{"compound": "Ba2SrO3", "space_group": "Cmcm, No. 63", "system": "at 4.5 GPa", "method": "DD-RSH-CAM", "calculated minimum direct band gap [eV]": 5.352}
{"compound": "Ga2AlPAs2", "space_group": "P3m1, No. 156", "system": "at 8 GPa", "method": "ωB97X", "calculated minimum direct band gap [eV]": 7.061}
{"compound": "MgAg2SnSe4", "space_group": "P-42m", "method": "hybrid DFT (HSE06)", "calculated minimum direct band gap [eV]": 0.944}
{"compound": "ordered In0.5Ga0.5S0.5Se0.5", "space_group": "P6_3mc, No. 186", "system": "under +0.75% shear between [1-100] and [0001]", "method": "r2SCAN+D3(BJ)", "calculated minimum direct band gap [eV]": 1.104}
{"compound": "ordered AlP0.5As0.5", "space_group": "R3m, No. 160", "system": "+0.75% biaxial strain parallel to (0001)", "method": "DFT (PBEsol)", "calculated minimum direct band gap [eV]": 2.048}
{"compound": "Sr6S5Se", "space_group": "C2/m", "system": "+2.25% biaxial strain in the (001) plane, other dimensions held", "method": "DFT (r2SCAN)", "calculated minimum direct band gap [eV]": 3.306}
{"compound": "Mg2ZnO3", "space_group": "Cmcm, No. 63", "method": "DFT (r2SCAN)", "calculated minimum direct band gap [eV]": 4.253}
{"compound": "ordered Sc0.25Al0.5Ga0.25N", "space_group": "Pmm2, No. 25", "system": "in the YAl2GaN4 lattice", "method": "r2SCAN+D3(BJ)", "calculated minimum direct band gap [eV]": 3.077}
{"compound": "MgHgZn2Te4", "space_group": "P-4m2", "method": "DFT (r2SCAN)", "calculated minimum direct band gap [eV]": 1.210}
{"compound": "Ba2H2O2ClBr", "space_group": "P3m1, No. 156", "method": "hybrid DFT (HSE06)", "calculated minimum direct band gap [eV]": 5.847}
{"compound": "LiBaAlSb2", "space_group": "I-4m2, No. 119", "method": "hybrid DFT (HSE06)", "calculated minimum direct band gap [eV]": 0.950}
{"compound": "Ca2MgTe3", "space_group": "P-3m1, No. 164", "method": "SCAN+rVV10", "calculated minimum direct band gap [eV]": 2.838}
{"compound": "LaTiBiO6", "space_group": "P312, No. 149", "system": "in the LaZrBiO6 lattice", "method": "DD-r2SCANH+SOC", "calculated minimum direct band gap [eV]": 3.786}
{"compound": "SnB2O3H2", "space_group": "P31m, No. 157", "system": "in the SnB2O3F2 lattice", "method": "DFT (LDA)", "calculated minimum direct band gap [eV]": 4.054}
{"compound": "ordered Si0.2Ge0.8", "space_group": "R3m, No. 160", "method": "hybrid DFT (HSE06)", "calculated minimum direct band gap [eV]": 1.068, "experiment": "Si0.2Ge0.8 (hexagonal (lonsdaleite, 2H) random alloy, P63/mmc): band gap 0.57 eV (nanostructure, 4 K, photoluminescence)"}
{"compound": "Pb2GeS2Se", "space_group": "I4/mmm, No. 139", "system": "in the Pb2SnS2Se lattice", "method": "DFT (PBEsol)", "calculated minimum direct band gap [eV]": 0.407}